| compound | symmetry | case | experiment | method | remark | result |
|---|---|---|---|---|---|---|
| HfZrC2 | P4/mmm | (110) surface, 11.5 Å film | - | rev-vdW-DF2 | doubtful: it includes the strain energy of another functional's geometry | surface energy 1.99 J/m2 |
| delta′-NbN | P63/mmc | tantalum substituting for niobium (Ta_Nb), 25% Ta doping | - | PW91 | - | density of states within about 0.4 eV of the Fermi level 0.203 states/eV per atom |
| Ti2NbCo8Al | Pmm2 | Pt substituting for Co (site 2 of 4), 1 in 16 | - | DFT (PBEsol) | - | density of states within about 0.4 eV of the Fermi level 1.271 states/eV per atom; net spin moment of the cell 0.019 μB; largest spin moment on one atom 0.003 μB |
| Cu2S | P43212 | (001) surface, 10.4 Å thick | - | DFT (PBEsol) | - | surface energy 0.62 J/m2 |
| Ga3SeS2 | C2/m | 2D sheet, 2L | - | HSE06@PBE | - | calculated smallest direct gap 2.627 eV |
| LiGa3 | Pm-3m | (111) surface, 7.0 Å film | - | DFT (PBEsol) | - | surface energy 0.62 J/m2 |
| rock-salt TaC | Fm-3m | - | - | optB88-vdW | - | density of states within about 0.4 eV of the Fermi level 0.313 states/eV per atom |
| MnNi4 | I4/mmm | (110) surface, 3.4 Å film | - | DFT (PBEsol) | doubtful | density of states within about 0.2 eV of the Fermi level 2.119 states/eV per atom |
| Ga3InAsPSb2 | Cm | - | - | DFT (PBEsol) | - | lattice constant a 13.93 Å; lattice constant b 4.197 Å; lattice constant c 7.264 Å; density 5.343 g/cm³; mean distance to the nearest neighbour 2.484 Å; β of the conventional cell 99.89 ° |
| AlGa3P2As2 | Cm | (010) surface, 9.8 Å thick | - | RPBE | - | electron affinity 4.13 eV |
| H2MgO2 | - | 2D sheet | - | DFT (PBEsol) | - | ionization potential 4.47 eV |
| AlGa2B3N3P3 | P-62m | - | - | PBEsol+D3(BJ) | - | formation energy -0.14 eV/atom |
| PtPdSe2S2 | P-1 | 2D sheet, 2L | - | vdW-DF-cx | - | electron affinity 4.35 eV |
| Al5Cu4Ag | C2/m | neutral copper-site vacancy (V_Cu) (11-fold site), pure-element reservoirs, 30-atom supercell | - | PET-MAD-S 1.6 (machine-learned potential) | - | formation energy 1.06 eV |
| FeTeSe | Pmn21 | - | - | DFT (PBEsol) | - | formation energy -0.34 eV/atom |
| SnGeSeTe | Pm | sheet, 1 layer | - | HSE06@PBE | - | calculated band gap 0.93 eV |
| defect chalcopyrite HgGa2Se4 | I-4 | neutral Hg-on-Ga antisite (site 1 of 2), 35-atom cell, from the pure elements | - | PET-OMat-S (machine-learned potential) | - | formation energy 1.68 eV |
| In2PSb | P3m1 | - | - | DFT (PBEsol) | - | lowest optical phonon at the zone centre (negative if imaginary) 32.51 cm⁻¹ |
| hcp Zn | P63/mmc | - | plasma energy 10 eV | DFT (PBEsol) | - | density of states within about 0.4 eV of the Fermi level 0.220 states/eV per atom; Drude plasma energy (mean over directions) 8.928 eV; Drude plasma energy (in the basal plane) 8.509 eV; Drude plasma energy (along c) 9.712 eV; resistivity times mean free path, ρλ (mean over directions) 9.776 10⁻¹⁶ Ω m²; resistivity times mean free path, ρλ (in the basal plane) 10.37 10⁻¹⁶ Ω m² |
| TiSi | Cmmm | Sc substituting for Ti, 1 in 16 | - | revPBE | doubtful: it includes the strain energy of another functional's geometry | substitution energy 0.30 eV |
| NbTiCN | P3m1 | boron substituting for carbon (B_C), 11.1% B doping | - | optB86b-vdW | - | density of states within about 0.4 eV of the Fermi level 0.673 states/eV per atom |
| CdI2-type HfSe2 | - | 2D sheet, 3L | bulk HfSe2 (P-3m1): band gap 1.31 eV (20 K, transmittance and thermoreflectance) | LDA (VWN) | - | calculated band gap 0.41 eV |
| VPBr | P3m1 | 2D sheet, 1 ML | - | DFT-LDA | doubtful: it includes the strain energy of another functional's geometry | formation energy -0.41 eV/atom |
| W2SSe3 | P-6m2 | neutral selenium antisite on the sulfur site (Se_S), periodic cell with 36 atoms | - | HSE06@PBE | - | calculated widest gap near the Fermi level 1.069 eV; calculated gap between filled and empty levels 1.069 eV |
| PtCoGeSi | P21 | (001) surface, 5.5 Å thick | - | DFT (PBEsol) | - | density of states within about 0.2 eV of the Fermi level 0.576 states/eV per atom |
| PtPdGe2 | P21/m | (010) surface, 3.6 Å film | - | PET-OMat-S (machine-learned potential) | - | surface energy 0.68 J/m2 |
| GeSi2O6 | C2 | neutral germanium-site vacancy (V_Ge), pure-element reservoirs, 36-atom supercell | - | WC | doubtful: it includes the strain energy of another functional's geometry | formation energy 12.15 eV |
| HfSiO4 | Cmmm | - | - | DFT (PBEsol) | doubtful | lattice constant b 6.502 Å |
| Ge2PbC3 | P3m1 | - | - | TPSS | - | density of states within about 0.4 eV of the Fermi level 0.177 states/eV per atom |
| SiC | C2/m | (100) surface, 10.0 Å thick | SiC (cubic, F-43m): ionisation energy 7 eV (photoemission threshold) | HSE06 hybrid DFT | - | ionization potential 4.65 eV |
| ScBr2Cl | Pm | - | - | DFT (PBEsol) | - | density 3.204 g/cm³; mean distance to the nearest neighbour 2.595 Å; lattice constant a 9.049 Å; lattice constant b 3.432 Å; lattice constant c 9.089 Å; β of the conventional cell 118.1 ° |
| β-Ga2Se3 | - | (010) surface, 6.0 Å thick | - | HSE06@PBE | - | ionization potential 6.21 eV |